Q: What does GGA-PBEsol give for CoCu2Ni [P3m1] ((0001) in-plane biaxial strain of -2.4%)?
A: The density of states within about 0.2 eV of the Fermi energy is 0.644 states/eV per atom, the spin polarisation near the Fermi level is -33.97 %, the maximum local spin moment is 1.623 μB, the total energy per atom referenced to zero strain is 18.97 meV/atom and the average in-plane stress (σxx + σyy)/2 (tensile > 0) is -11.64 GPa.

Task: estimate the HSE result for a 2D slab of MoSe2 (in-plane εxx = εyy = -3%).
Answer: CBM depth below vacuum 3.62 eV

Task: estimate the GGA-PBE result for Ce2CoZrO6 [Fm-3m].
Answer: volume per atom 12.6 A^3/atom

Task: estimate the GGA-PBE result for Li2SnN2 [P-3m1].
Answer: volume per atom 10.3 A^3/atom

Measurements on unstrained AsGa (zincblende, F-43m) find a band gap of 1.42 eV (300 K, spectroscopic ellipsometry).
Task: estimate the PBEsol+D3(BJ) result for zinc blende AsGa [F-43m] ((110) in-plane biaxial strain of +1.5%).
Answer: computed direct gap Eg,dir 0.340 eV

Q: What does MACE-MPA-0 (machine-learned potential) give for C2SiW [P6_3mc]?
A: The lowest optical phonon frequency at Γ (imaginary shown as negative) is 65.53 cm^-1.

Task: estimate the r²SCAN result for MoO6Re [P4/mmm] ((001) in-plane biaxial strain of +1%).
Answer: density of states within about 0.2 eV of the Fermi energy 0.160 states/eV per atom, total energy per atom referenced to zero strain 5.772 meV/atom and average in-plane stress (σxx + σyy)/2 (tensile > 0) 6.516 GPa

Task: estimate the PBE+D3(BJ) result for Sb2Se2Te [R-3m] (+1% biaxial strain in the (0001) plane) (remark: without LO-TO splitting).
Answer: highest phonon wavenumber at q = 0 (without LO–TO splitting) 188 cm^-1